galena (PbS); B3LYP; formation energy from the elements -0.65 eV atom⁻¹; vs measured: formation enthalpy = -100 kJ/mol (298 K)
orthorhombic Ca2Ge; r2SCAN+D4; formation energy from the elements -0.70 eV atom⁻¹
PbF2 in Fm-3m; revPBE+D3; formation energy from the elements -2.32 eV atom⁻¹; vs measured: formation enthalpy = -675.99 kJ/mol (beta, 298.15 K)
cubic Hf3N4 in I-43d; LAK; formation energy from the elements -1.68 eV atom⁻¹
hexagonal Pd2Ge in P-62m, no. 189; rVV10; formation energy from the elements -0.46 eV atom⁻¹
orthorhombic Sn3MgCs2Se8 in P212121, no. 19; r2SCAN, corrected for spin-orbit coupling; formation energy from the elements -0.89 eV atom⁻¹
monoclinic WCl4 in C2/m, no. 12; r2SCAN+D3; formation energy from the elements -1.09 eV atom⁻¹; vs measured: formation enthalpy = -443.1 kJ/mol (298 K)
trigonal CaI2 in P-3m1, no. 164; DFT-LDA; formation energy from the elements -1.65 eV atom⁻¹; vs measured: formation enthalpy = -533 kJ/mol, or -1.84 eV/atom (298 K)
pyrite-type SiP2; HSE06+D3; formation energy from the elements -0.26 eV atom⁻¹
delta-MoN in P63mc, no. 186; LAK; formation energy from the elements -0.42 eV atom⁻¹; vs measured: MoN (phase not stated): formation enthalpy = -17 kcal/mol
α-Na2B4O7 in P-1; PBE+D3; formation energy from the elements -2.38 eV atom⁻¹; vs measured: formation enthalpy = -786.4 kcal/mol (β, triclinic)
tetragonal Tl2TeBr6 in P4/mnc, no. 128; HSE06 hybrid DFT; formation energy from the elements -0.65 eV atom⁻¹
orthorhombic KV2O13I3 in Ima2, no. 46; GGA-PBEsol; formation energy from the elements -1.27 eV atom⁻¹
Co2FeSi in Fm-3m; GGA-PBE; formation energy from the elements -0.35 eV atom⁻¹; vs measured: formation enthalpy = -154 kJ/mol (powder, 298 K, high-temperature direct synthesis calorimetry)
Tl3VS4 in I-43m; r2SCAN meta-GGA; formation energy from the elements -0.74 eV atom⁻¹
orthorhombic RbSb in P212121, no. 19; HSEsol; formation energy from the elements -0.49 eV atom⁻¹; vs measured: formation enthalpy = -100 kJ/mol (298.15 K, National Bureau of Standards selected value)
chernovite (YAsO4); B3LYP; formation energy from the elements -2.58 eV atom⁻¹
defect chalcopyrite In2ZnTe4; PBE0; formation energy from the elements -0.53 eV atom⁻¹
tetragonal WNa3O4Cl in P4/nmm, no. 129; r2SCANh; formation energy from the elements -2.27 eV atom⁻¹
FeB-type PtY in Pnma, no. 62; r2SCAN+D4; formation energy from the elements -1.34 eV atom⁻¹; vs measured: formation enthalpy = -208 kJ/mol (powder, direct synthesis calorimetry at 1473 K)
half-Heusler SnNiHf in F-43m, no. 216; PET-OMat (a learned potential that was trained on PBE), at its own relaxed structure and not DFT's; formation energy from the elements -0.63 eV atom⁻¹
orthorhombic NiYSi3 in Cmmm, no. 65; r2SCAN+rVV10; formation energy from the elements -0.73 eV atom⁻¹
monoclinic EuK2GeSe5 in P21/c, no. 14; revPBE (remark: it relaxed far from the starting structure); formation energy from the elements -0.99 eV atom⁻¹
MnPd in Pm-3m; HSEsol; formation energy from the elements -0.73 eV atom⁻¹